First-principles data

- ordered MgS0.8Te0.2 (I-4m2), ε_biax = +0.75% in the (001) plane: mBEEF volume 24.6 A^3/atom
- CoCeGe3 (I4mm): LDA volume 17.1 A^3/atom; vs experimental value: volume 18.34 Å³/atom (diffraction)
- ordered Mg0.5Zn0.5PbAs2 (I-4): rev-vdW-DF2 volume 28.5 A^3/atom
- NaZnAsO4 (I-4), +1% uniaxial strain along [100]: SevenNet-l3i5 (machine-learned potential) volume 15.3 A^3/atom
- LaYGe2 (Amm2): SevenNet-l3i5 (machine-learned potential) volume 25.2 A^3/atom
- SrTiN2 (P4/nmm): r2SCAN volume 14.6 A^3/atom
- Al2InP2As (I-4m2), ε_biax = -4.5% in the (110) plane: r2SCAN+D4 volume 21.6 A^3/atom
- TiRuFeGe (F-43m): SevenNet-0 (machine-learned potential) volume 13.3 A^3/atom
- ordered Sr0.5Ca0.5Se2 (C2): OFR2 volume 26.6 A^3/atom
- CaSc2ZrO6 (R3): PBEsol volume 12.3 A^3/atom
- AgW5 (Cmmm), ε_biax = -2% in the (001) plane: HISS volume 15.6 A^3/atom
- InCuAuZr (F-43m): HSE06 volume 18.1 A^3/atom
- Mg2Sr2BaAs4 (C2/m): HSE06 volume 27.6 A^3/atom
- BiTa5 (Cmmm): HSE06 volume 18.8 A^3/atom
- ZnReNb2 (P4/mmm): HSEsol volume 15.8 A^3/atom
- GaSbO4 (F-43m): HSE06 volume 24.8 A^3/atom
- Al2Co2Ge (P-3m1): HSE06 volume 13.0 A^3/atom
- Sr3BaO3 (R3m): HSE06 volume 27.6 A^3/atom
- Ru2CuPtO8 (Immm), -1.5% biaxial strain in the (100) plane: r2SCAN+SOC volume 10.2 A^3/atom
- AgFrO2 (Cmcm): r2SCAN volume 25.4 A^3/atom
- CdPbSTe (P3m1): r2SCAN volume 34.3 A^3/atom
- TcKRb2O4 (I-4), under an applied pressure of 5 GPa: PET-OMat-S (machine-learned potential) volume 18.4 A^3/atom
- BiCo2Zr2Sb (P-4m2), superlattice, 2/2 stacking: optB88-vdW volume 19.5 A^3/atom
- Ga3CuPt2Mg3 (P-62m): PBEsol volume 16.1 A^3/atom